Simulation summary

Q: What does DFT (PBEsol) give for CuCdCa4O6 (C2/m)?
A: The volume is 13.1 Å³ per atom.

Q: What does DFT (PBEsol) give for FePt2Ni (P4/mmm) (+1% biaxial strain in the (001) plane, other dimensions held)?
A: The lowest optical phonon at the zone centre (negative if imaginary) is 101.2 cm⁻¹.

Task: estimate the GFN1-xTB (tight binding) result for rutile-type ruthenium oxide (-0.75% isotropic strain within the (001) plane).
Answer: volume 10.5 Å³ per atom
As measured, unstrained RuO2 (P42/mnm) has a volume of 10.45 Å³/atom (diffraction).

Task: estimate the HISS+SOC result for AlCu7 (P-6m2).
Answer: theoretical band gap 0.00 eV

Task: estimate the EAM (force field) result for CoAl5Ta2 (Cmmm) (remark: not the ground state; doubtful: it relaxed to a cell whose proportions differ from the given one's by over 8%).
Answer: volume 16.0 Å³ per atom

Task: estimate the hybrid DFT (HSE06) result for Ba2PbSnSe3S (Pm) (remark: without LO-TO splitting).
Answer: highest zone-center phonon frequency 195 cm⁻¹

Task: estimate the hybrid DFT (HSE06) result for FrPdH2 (Cmcm).
Answer: theoretical band gap 0.00 eV

Q: What does hybrid DFT (HSE06) give for Al4N3P (P3m1)?
A: The density of states within about 0.2 eV of the Fermi level is 0.030 states/eV per atom.

Q: What does DFT (r2SCAN) give for Sn2AgCuSc2S6 (Cm) (uniaxial strain ε = +2% along [100])?
A: The volume is 22.0 Å³ per atom.

Task: estimate the PET-OMat-S (machine-learned potential) result for Lu2RuNi3 (R-3m) (-1.2% biaxial strain in the (10-10) plane).
Answer: lowest optical phonon at the zone centre (negative if imaginary) 93.71 cm⁻¹

Task: estimate the DFT (PBEsol) result for Cd5SSe2Te2 (R3m).
Answer: volume 23.6 Å³ per atom

Task: estimate the HISS result for SbSO (I4/mmm) (remark: doubtful).
Answer: theoretical smallest direct gap 1.713 eV

Q: What does DFT (PBEsol) give for CdMgSeTe (R3m) (external pressure of 1 GPa)?
A: The volume is 29.6 Å³ per atom.

Task: estimate the DFT (PBEsol) result for AlIrO4 (Cmmm).
Answer: resistivity at 300 K 22.2 μΩ cm

Q: What does r²SCAN+SOC give for Mo5Nb3 (C2)?
A: The density of states within about 0.2 eV of the Fermi level is 0.503 states/eV per atom.

Task: estimate the DFT (PBEsol) result for AgAuZr2 (P4/mmm).
Answer: density of states within about 0.2 eV of the Fermi level 1.075 states/eV per atom, mean Fermi velocity 4.554 10⁵ m/s, shear modulus (Hill average) 36.22 GPa, Young's modulus (Hill average) 99.12 GPa, elastic constant C11 137.8 GPa and elastic constant C12 106.1 GPa

Task: estimate the PET-MAD-S 1.6 (machine-learned potential) result for Cs2TeICl5 (I4mm).
Answer: elastic Debye temperature 129.1 K

Task: estimate the DFT (r2SCAN) result for Al3Zn2Nb (P4/mmm).
Answer: volume 15.8 Å³ per atom

Q: What does DFT-LDA give for germanium oxide (Pna2_1) (uniaxial strain ε = +0.5% along [100])?
A: The volume is 14.5 Å³ per atom.
In experiments on unstrained GeO2 (P42/mnm), the volume is 9.21 Å³/atom (diffraction).

Task: estimate the DFT (PBEsol) result for NbAg3S2Se2 (Cmm2).
Answer: static dielectric constant 6.1

Task: estimate the DFT (PBEsol) result for La2SbSe (R-3m) (remark: without LO-TO splitting).
Answer: highest zone-center phonon frequency 162 cm⁻¹

Q: What does DFT (PBEsol) give for Al2GaBSb4 (R3m)?
A: The density of states within about 0.2 eV of the Fermi level is 0.036 states/eV per atom, the shear modulus (Hill average) is 33.00 GPa, the Young's modulus (Hill average) is 83.47 GPa, the elastic constant C11 is 102.2 GPa, the elastic constant C12 is 34.98 GPa and the elastic constant C13 is 32.55 GPa.

Task: estimate the TM result for Sn2CaTe3 (P-3m1).
Answer: volume 31.7 Å³ per atom

Q: What does PET-MAD-S 1.6 (machine-learned potential) give for GaAlSb2 (P3m1) ((3,3) superlattice)?
A: The volume is 29.2 Å³ per atom.

Q: What does DFT (PBEsol) give for BaCaIn2Al2Te8 (P422) (-3% biaxial strain in the (001) plane) (remark: doubtful)?
A: The mean electronic relative permittivity is 9.995 and the long-wavelength refractive index (mean over directions) is 3.162.

Task: estimate the DFT (r2SCAN) result for In4P2AsSb (I-4).
Answer: bulk modulus 58 GPa

Task: estimate the DFT (r2SCAN) result for SrThF6 (Fm-3m).
Answer: static dielectric constant 4.9

Q: What does SevenNet-l3i5 (machine-learned potential) give for Al2Ni3Ca (P6/mmm) (external pressure of 4 GPa) (remark: without LO-TO splitting)?
A: The highest zone-center phonon frequency is 422 cm⁻¹.

Task: estimate the DFT-LDA result for Y4Ti4Sn3Ge (I4mm).
Answer: density of states within about 0.4 eV of the Fermi level 1.150 states/eV per atom and largest spin moment on one atom 0.000 μB

Task: estimate the r²SCAN+rVV10 result for lithium hexafluorotitanate (P-31m).
Answer: formation energy -3.54 eV per atom

Q: What does MACE-MPA-0 (machine-learned potential) give for InAuBa2O4 (P4/mmm)?
A: The volume is 19.1 Å³ per atom.

Task: estimate the rVV10 result for AlBr2I (P-1) (at 2 GPa).
Answer: volume 31.0 Å³ per atom